Simulation summary

Compound  Symmetry  Theory  Volume per atom [A^3/atom]  lab value
NbMo6S8  #1  PBEsol  17.9  -
Sn2Ta2O7  #122  HSE06  13.7  Sn2Ta2O7 (Fd-3m): volume 13.04 Å³/atom (diffraction)